DFT results

## Mo3Si3C5 [Cm], on the lattice of Nb3Si3C5
r2SCAN+rVV10 results
D(E) averaged from about 0.4 eV below to about 0.4 eV above E_F: 0.335 states/eV per atom

## cobalt nickel silicide (CoNi3Si8) [C2/m], uniaxially strained by +0.5% along [010]
PET-MAD-S 1.6 (machine-learned potential) results
atomic volume: 12.8 Å^3/atom

## tin carbide (Sn5C3) [P-43m]
r2SCAN results
isotropic shear modulus μ (Hill approximation): 42.27 GPa
E_VRH: 109.7 GPa
elastic stiffness coefficient c11: 133.7 GPa
elastic stiffness coefficient c12: 68.53 GPa
elastic stiffness coefficient c44: 50.34 GPa
Hill-averaged Poisson ratio: 0.297

## Zr2HfGeO8 [Cm]
WC results
remark: doubtful
hole conductivity effective mass (directional harmonic mean): 8.117 m_0

## RuAl2 intermetallic [I4/mmm], uniaxially strained by -1.5% along [100]
PBE results
lattice parameter c: 8.513 Å
ρ: 6.145 g/cc
mean distance to the closest neighbouring atom: 2.600 Å
shortest Ru–neighbor distance in the first coordination shell: 2.600 Å
longest Ru bond length in the first coordination shell: 3.168 Å
mean strain normal to the load axis: 0.437 %
experimental value: unstrained RuAl2 (Fddd): density = 6.206 g/cm³ (X-ray)

## Au2Ni3Sn2 intermetallic [C2/m], uniaxially strained by +0.75% along [001]
PBE results
lattice parameter a: 11.97 Å
b lattice parameter: 4.050 Å
lattice parameter c: 5.322 Å
ρ: 10.95 g/cc
mean distance to the closest neighbouring atom: 2.595 Å
shortest Ni–neighbor distance in the first coordination shell: 2.583 Å

## hexagonal-diamond Ge, (10-10) in-plane biaxial strain of +3.6%
optB86b-vdW results
remark: doubtful: it includes the strain energy of another functional's geometry
ΔE vs. the undeformed cell: 16.73 meV/atom

## hafnium zirconium tantalum oxide (HfZr2TaO8) [P-4m2], (100) in-plane biaxial strain of -3%
PBEsol results
ΔE vs. the undeformed cell: 21.83 meV/atom
average in-plane stress (tensile positive): -10.81 GPa

## ZrHfN2I2, sheet
PBEsol results
calculated E_g: 0.72 eV

## tin magnesium oxide (Sn5MgO6) [P4mm]
r2SCAN+D3(BJ) results
ΔE_f: -1.60 eV/atom

## GeSe, sheet, biaxial in-plane strain ε = +1.5%
PBEsol results
mean distance to the closest neighbouring atom: 2.502 Å
thickness between the outermost atoms: 2.616 Å
shortest Se–neighbor distance in the first coordination shell: 2.502 Å
longest Se bond length in the first coordination shell: 2.675 Å

## BN [P6_3/mmc], (0001) in-plane biaxial strain of +2%
GFN1-xTB (tight binding) results
ΔE vs. the undeformed cell: 23.43 meV/atom
average in-plane stress (tensile positive): 19.56 GPa

## KLaZr2O6 [Fm-3m]
PBE results
atomic volume: 14.4 Å^3/atom

## α-Co [P6_3/mmc], (0001) in-plane biaxial strain of +3.6%
PBEsol results
remark: doubtful
average v_F: 3.326 10⁵ m/s

## gallium aluminum antimonide (GaAlSb2) [Cm]
r2SCAN results
atomic volume: 29.2 Å^3/atom

## RuRhCo2 intermetallic [C2/m], under biaxial strain of +2% in the (100) plane, other dimensions fixed
PBE results
mean distance to the closest neighbouring atom: 2.592 Å
shortest Rh–neighbor distance in the first coordination shell: 2.616 Å
longest Rh bond length in the first coordination shell: 2.683 Å

## graphite (C) [P6_3/mmc], (0001) in-plane biaxial strain of -1.6%
LDA results
atomic volume: 8.2 Å^3/atom
experimental value: unstrained C (P63/mmc): volume = 8.82 Å³/atom (diffraction)

## scandium nitride (ScN) [F-43m], cell parameters taken from GaN
PBE results
remark: doubtful
elastic stiffness coefficient c11: 281.6 GPa

## Sn2SeTe [P4/mmm], (100) in-plane biaxial strain of +2.25%
PBEsol results
atomic volume: 29.7 Å^3/atom

## Nb2Ti2CN3 [Pmmm], uniaxially strained by -0.5% along [010]
PBEsol results
atomic volume: 10.1 Å^3/atom

## NaIO2F2 [Cmcm]
PET-MAD-S 1.6 (machine-learned potential) results
atomic volume: 15.5 Å^3/atom
experimental value: volume = 15.43 Å³/atom (293 K, diffraction)

## Pt2SSeTe2 [Pm], under biaxial strain of +2% in the (001) plane, other dimensions fixed
r2SCAN+rVV10 results
D(E) averaged from about 0.2 eV below to about 0.2 eV above E_F: 0.266 states/eV per atom
ΔE vs. the undeformed cell: 7.351 meV/atom
average in-plane stress (tensile positive): 2.595 GPa

## cubic BaTiO3 [Pm-3m], +2% biaxial strain in the (001) plane
rigid-ion Morse (force field) results
atomic volume: 13.1 Å^3/atom
experimental value: unstrained BaTiO3 (Pm-3m): volume = 12.86 Å³/atom (diffraction)

## Ba2ZrTiO6 [P4/mmm]
HSE06 results
calculated direct gap E_g,dir: 3.711 eV